DFT results

formula & symmetry & system & experimental value & functional & remark & result \\
\hline
SnSi3 & P2/m & (100) surface, 5.7 Å film, hydrogen-capped & - & LDA & - & conduction band minimum below the vacuum level 3.77 eV \\
Mo2S3Se & Pmn21 & neutral S vacancy (site 1 of 3), 24-atom cell & - & PBE+D3(BJ) & - & average outward movement of the atoms coordinating the defect site -0.024 angstrom; largest host-atom relaxation distance 0.050 angstrom \\
molybdic anhydride (MoO3) & P6/mmm & - & MoO3 (Pnma): volume 12.69 Å³/atom (diffraction) & r2SCAN & - & volume 14.9 Å^3/atom \\
Sr4Sb4Bi3P & I4mm & - & - & r2SCAN & - & volume 34.7 Å^3/atom \\
6H-SiC & P63mc & B substituting for C (site 3 of 3), 1 in 24 & - & LDA & doubtful: it includes the strain energy of another functional's geometry & ΔE_sub 2.06 eV \\
MgZn3Sn2O8 & R-3m & - & - & rigid-ion Morse (force field) & - & volume 11.3 Å^3/atom \\
ordered Sn0.25Ge0.375Si0.375 & P3m1 & - & - & LDA & - & lattice parameter along the a axis 4.064 angstrom; c 13.32 angstrom \\
cadmium monoantimonide (CdSb) & Pbca & (0 1 0)-oriented surface, 12.2 Å thick film & - & r2SCAN & doubtful: it includes the strain energy of another functional's geometry & surface formation energy 0.40 J/m^2 \\
Mg3Al2O6 & R3m & neutral Mg vacancy (site 2 of 3), 44-atom cell, from the pure elements & - & revPBE+D3(BJ) & doubtful: it includes the strain energy of another functional's geometry & energy of formation 8.76 eV \\
ordered Si0.5Ge0.5 & Cm & neutral missing Si atom (site 6 of 6), supercell of 36 atoms & - & PBEsol & - & calculated energy gap between occupied and unoccupied states 0.000 eV \\
AlGaZnO4 & R3m & - & - & PBE0@PBE & - & calculated band-gap energy 4.77 eV \\
ordered GaP0.25As0.75 & Cm & (0 1 0)-oriented surface, 8.0 Å thick film & - & PBE & - & E_vac − E_VBM 5.05 eV \\
PtPdSi2 & Pmn21 & (0 1 0)-oriented surface, 5.5 Å thick film & - & LDA & - & mean nearest-neighbour distance 2.380 angstrom; extent of the slab's atomic coordinates along the surface normal 4.440 angstrom; shortest interatomic distance 2.361 angstrom \\
InGaPSb & Pmc21 & - & - & PBE0 & - & calculated band-gap energy 1.52 eV \\
MgZn4S4Se & Cm & neutral missing S atom (site 3 of 4), 30-atom supercell, elemental reference states & - & PBEsol & - & energy of formation 3.76 eV \\
Au5Sn & R32 & neutral Au vacancy (next to 10 Au and 2 Sn), 24-atom cell, Sn-rich & - & PBE & doubtful: it includes the strain energy of another functional's geometry & energy of formation 0.43 eV \\